DFT (LDA) predicts that the (110) surface of rock-salt HfC (Fm-3m) (6.5 Å film) has a mean distance to the closest neighbouring atom of 2.145 Å, a height difference between the highest and lowest nuclei in the film of 4.622 Å and a shortest interatomic distance d_min of 2.136 Å.
DFT-r2SCAN predicts that V substituting for Hf in a sheet of HfSe2 (1 in 12) (remark: doubtful) has a net spin magnetic moment per cell of 1.036 μB.
MEAM (force field) gives the (001) face of MoPt2-type VNi₂ (t_film = 3.8 Å) a specific surface energy of 2.4 J m-2.
In the lab, bulk CdGeAs2 (I-42d) shows a band gap of 0.53 eV. HSE06+D3(BJ) gives the (110) face of chalcopyrite CdGeAs₂ (#122) (t_film = 8.4 Å) a computed minimum vertical band gap of 1.440 eV.
DFT (LDA) predicts that the (101̄0) face of Ni₂Ge (#194) (t_film = 10.3 Å) has a work function of 4.8 eV.
DFT-PBEsol predicts that a neutral vacant Cl site (Vac_{Cl}) (4-fold site) in Y₂PCl₃ (#123) (24-site supercell) has a mean outward relaxation of the nearest neighbours around the defect of 0.023 Å and a maximum atomic displacement in the host lattice of 0.078 Å.
HSE06@PBE gives the (010) face of GaAlN₂ (#8) (t_film = 7.9 Å) an E_vac − E_VBM of 6.6 eV.
DFT-PBE gives a (101̄0) thin film of CuNiTe₂ (thickness ~7 Å, Se replacing the outermost Te atoms) a work function of 5.1 eV.
When Si3N4 (amorphous) is measured, the electron affinity is 2.1 eV. PBEsol+D3 gives the (0001) face of beta-Si₃N₄ (#176) (t_film = 7.3 Å) an E_vac − E_CBM of 4.0 eV.
DFT-PBE gives C-site Ga (Ga_{C}) in CaCN₂ (#166) (1-in-8 replacement) a substitution energy of 4.3 eV.
rev-vdW-DF2 gives an atomically thin sheet of LiSbO₂ (#99) (1 ML) (remark: doubtful) an E_vac − E_VBM of 4.8 eV.
DFT (LDA) gives the (100) face of BiCuSeO (#129) (t_film = 5.8 Å) a work function of 4.2 eV.
DFT-PBEsol predicts that a neutral N interstitial (Nᵢ) in HfTa₄C₅ (#12) (30-atom supercell, referenced to the pure elements) has a formation enthalpy of 3.6 eV.
DFT-PBE predicts that an atomically thin sheet of WMoSe₄ (#51) (layer count 2) has an E_vac − E_VBM of 5.0 eV.
GFN1-xTB (tight binding) gives Al₄AsP₃ (#6) a longitudinal wave speed c_L in a polycrystal of 5.526 km/s, a polycrystalline shear wave velocity of 3.101 km/s and a Debye temperature (elastic) of 362.2 K.
DFT (LDA) gives a (001) film of SnO2 (about 8 Å thick, with Hf for the outermost Sn) an E_vac − E_CBM of 3.8 eV.